| Compound | Symmetry | System | Theory | Remark | Result | observed |
|---|---|---|---|---|---|---|
| body-centered cubic nickel | - | - | PET-OMat-S (machine-learned potential) | - | V/N 10.8 Å³/atom | Ni (Fm-3m): volume = 10.94 Å³/atom (diffraction) |
| ordered Si₀.₈₇₅Ge₀.₁₂₅ | P-43m | +2.4% biaxial strain in the (001) plane, other dimensions held | GW (G0W0 from PBE) | - | theoretical E_gap 0.80 eV | - |
| Ti₁₁MgSi₈ | P4/m | -1.6% biaxial strain in the (001) plane | WC | - | electronic density of states near the Fermi level (within about 0.4 eV) 0.750 states/eV per atom | - |
| TaZnB4 | Pmmm | - | DFT-PBE | - | frequency of the lowest Γ-point optical mode (negative values denote imaginary frequencies) 38.99 cm⁻¹ | - |
| Si₂GeN₄ | P1 | - | DFT-PBEsol | without LO-TO splitting | highest optical phonon frequency at Γ 999 cm⁻¹ | - |
| WReS₂Se₂ | P-6m2 | +1% uniaxial strain along [1-100] | PBE+D3(BJ) | - | V/N 18.2 Å³/atom | - |
| TiO₂ (titanium dioxide) | P3₁21 | +3.6% biaxial strain in the (0001) plane, other dimensions held | DFT-PBEsol | - | mean NN distance 1.839 Å; shortest Ti–X distance (X in the first shell) 1.839 Å; longest Ti–neighbour distance in the first coordination sphere 1.839 Å | - |
| Al₂InYN₄ | R3m | - | PET-OMAD-S+D3(BJ) (machine-learned potential) | - | formation energy -1.04 eV atom⁻¹ | - |
| ordered PbSnS₁.₅Se₀.₅ | R3m | +5.4% shear strain between [0001] and [1-100] | DFT-PBE | - | theoretical Eg^dir 0.568 eV | - |
| γ-tellurium dioxide | - | -1% biaxial strain in the (100) plane | PBE0@PBE | - | theoretical E_gap 4.79 eV | unstrained TeO2 (amorphous): optical gap = 3.79 eV (UV optical absorption) |
| Janus SnSSe | P3m1 | +1.2% biaxial strain in the (0001) plane | HSE06@PBE | - | theoretical E_gap 1.34 eV | SnSSe (alloy, P-3m1): band gap = 1.59 eV (nanostructure, diffuse reflectance) |
| Al₂B₂N₃Sb | Amm2 | at 4 GPa | DFT-PBE | - | theoretical E_gap 0.00 eV | - |
| ordered Mo₀.₇₅W₀.₂₅Se₂ | Pmm2 | -1.5% biaxial strain in the (010) plane | r2SCAN+rVV10 | - | theoretical E_gap 0.90 eV | - |
| Tl₂Ni₃CrSe₄ | P-4m2 | -0.5% uniaxial strain along [001] | DFT-PBE | - | lattice constant a 3.925 Å; lattice constant c 14.03 Å; density ρ 7.320 g/cc; mean NN distance 2.580 Å; shortest Cr–X distance (X in the first shell) 2.421 Å; longest Cr–neighbour distance in the first coordination sphere 2.775 Å | - |
| Hf2ZrSe4Te2 | C2/m | +2.4% biaxial strain in the (100) plane | PBE+D3(BJ) | - | V/N 27.0 Å³/atom | - |
| AgW₃ | P2/m | - | EAM (force field) | - | V/N 16.6 Å³/atom | - |
| Pt₃W | I4/mmm | -0.75% biaxial strain in the (001) plane | DFT-PBE | - | V/N 15.4 Å³/atom | - |
| TaNbO5 | P2/m | -2.25% uniaxial strain along [010] | DFT-PBEsol | - | longest O–neighbour distance in the first coordination sphere 1.918 Å; mean transverse strain ε_trans -0.623 % | - |
| ordered InSe₀.₂₅S₀.₇₅ | P1 | - | PBE+D3(BJ) | - | transverse sound velocity vt of the polycrystalline aggregate 1.891 km/s; Debye temperature from elastic constants 217.4 K | - |
| ordered Ge₂.₅Sn₀.₅N₄ | Pm | +0.5% biaxial strain in the (100) plane | PET-OMat-S (machine-learned potential) | - | strain energy 0.603 meV atom⁻¹; average in-plane stress (tensile positive) 1.417 GPa | - |
| AlCl₃ (aluminum chloride) | - | ultrathin sheet, +2% biaxial strain in its plane | DFT-PBE | - | ionization energy 8.04 eV | - |
| Ga₂Mn₃Lu₃Si | P-6 | spins alternating (0001) planes | DFT-PBEsol | - | electronic density of states near the Fermi level (within about 0.4 eV) 0.954 states/eV per atom; maximum atom-resolved spin moment 2.526 μB; energy relative to the FM-initialized state 54.47 meV per Mn atom | - |
| NiVSi | F-43m | - | PET-OMat-S (machine-learned potential) | - | formation energy -0.36 eV atom⁻¹ | - |
| Mn6RuPtC2 | P4/mmm | - | SevenNet-l3i5 (machine-learned potential) | - | V/N 11.8 Å³/atom | - |